{"formula": "ScNbO4", "sg": "P-4m2", "xc": "MACE-MPA-0 (machine-learned potential)", "volume [Å³ per atom]": 11}
{"formula": "LuScAl2O6", "sg": "Fm-3m", "xc": "r2SCAN meta-GGA", "volume [Å³ per atom]": 10}
{"formula": "delta-TaN", "sg": "Fm-3m", "xc": "r2SCAN meta-GGA", "volume [Å³ per atom]": 11, "lab value": "TaN (P6/mmm): volume = 11.31 Å³/atom (diffraction)"}
{"formula": "Re3SnS6Se2", "sg": "Pm", "xc": "optB88-vdW", "volume [Å³ per atom]": 20}
{"formula": "BiTeF", "sg": "P6_3mc", "xc": "rVV10", "volume [Å³ per atom]": 28}
{"formula": "ordered Cd0.5Hg0.5Te", "sg": "P3m1", "xc": "DFT (PBEsol)", "volume [Å³ per atom]": 34}
{"formula": "Hg6S3Se2Te", "sg": "P3m1", "xc": "PET-MAD-S 1.6 (machine-learned potential)", "volume [Å³ per atom]": 29}
{"formula": "Bi2RuFeO6", "sg": "R3", "case": "(0001) plane strained biaxially by +1%", "xc": "DFT (PBEsol)", "volume [Å³ per atom]": 12}
{"formula": "BiSmCuO4", "sg": "I4mm", "case": "+0.8% [100] uniaxial strain", "xc": "DFT (PBE)", "volume [Å³ per atom]": 14}
{"formula": "Hf3Si3N8", "sg": "R3", "xc": "SevenNet-0 (machine-learned potential)", "volume [Å³ per atom]": 12}
{"formula": "β-CuCl", "xc": "PET-MAD-S 1.6+D3(BJ) (machine-learned potential)", "volume [Å³ per atom]": 19, "lab value": "volume = 21.25 Å³/atom (diffraction)"}
{"formula": "AgTaO3", "sg": "R-3c", "xc": "PET-OMAD-S+D3(BJ) (machine-learned potential)", "volume [Å³ per atom]": 12, "lab value": "AgTaO3 (R3c): volume = 12.10 Å³/atom (diffraction)"}